Computed values

BaCu intermetallic [No. 166], (11-20) face, 4.4 Å thick film
functional: SG4
N(E) within ~0.2 eV of EF: 0.592 states/eV per atom

Sc3ZrN4 [Cmmm], neutral Zr vacancy, 32-atom cell
functional: BEEF-vdW
N(E) within ~0.4 eV of EF: 0.027 states/eV per atom

La2Au3Zn6 intermetallic [No. 157], neutral Au_La, simulation box of 33 atoms
functional: BEEF-vdW
N(E) within ~0.4 eV of EF: 0.534 states/eV per atom

corundum-type Ti2O3 [R-3c], (11-20) surface, 10.1 Å film
functional: DFT-r2SCAN
E_surf: 1.45 J m⁻²

ScZr3Rh12 intermetallic [No. 123], Ti_Zr (site 2 of 2), substitution level 1/6
functional: DFT-PBEsol
N(E) within ~0.4 eV of EF: 0.914 states/eV per atom

AgCsS3Te [No. 14], Se_S (site 3 of 3), substitution level 1/12
functional: PBEsol+D3(BJ)
remark: doubtful: it includes the strain energy of another functional's geometry
substitutional energy: 0.45 eV

Ru5Rh4Pt intermetallic [No. 6]
functional: DFT-r2SCAN
N(E) within ~0.4 eV of EF: 1.139 states/eV per atom

indium aluminum nitride (InAl4N5) [No. 44], neutral v_In, simulation box of 50 atoms
functional: DD-r2SCANH
remark: doubtful
calculated width of the largest electronic gap close to EF: 2.144 eV
expt.: Al0.8In0.2N (alloy, P63mc): band gap 4.44 eV (film, in the basal plane, 300 K, spectroscopic ellipsometry)

Ag2O4SiZn [No. 7], Rh_Zn, substitution level 1/4
functional: DFT-r2SCAN
remark: doubtful: two programs disagree under PBEsol
maximum local spin moment: 2.002 Bohr magnetons

Co2Ag2Cu intermetallic [No. 160], (11-20) face, 8.0 Å thick film
functional: DFT-r2SCAN
E_surf: 1.21 J m⁻²

ε-indium monoselenide
functional: optB88-vdW
hole effective mass (harmonic mean over directions): 0.112 m_e
expt.: InSe (γ, R3m): hole mass 0.17 m_e (along c, photoluminescence)

Mo3NS5Se6Ta3, sheet, middle one of the dopant pairs
functional: DFT-r2SCAN
remark: doubtful: the reference from which the result counts may be unsound
pair interaction energy (negative = attractive): -0.526 eV

strontium magnesium vanadium oxide (Sr2MgV2O8) [No. 166]
functional: MGGAC
calculated energy gap: 4.25 eV

barium lanthanum oxide (Ba4LaO5) [No. 79]
functional: SevenNet-l3i5 (machine-learned potential)
remark: without LO-TO splitting
ω_max(Γ): 338 1/cm

calcium hexafluoroplatinate [No. 148], Al_Pt, substitution level 1/4
functional: DFT-r2SCAN
cell length a: 5.201 Å
unit-cell parameter c: 14.64 Å
average distance from the dopant site to its 6 nearest neighbors: 1.821 Å
atomic volume change ΔΩ/Ω0: -2.366 %

lanthanum rhodium aluminum germanide (La2Rh4AlGe3) [No. 115], neutral Al_La, simulation box of 40 atoms
functional: DFT-HSE06
N(E) within ~0.4 eV of EF: 0.429 states/eV per atom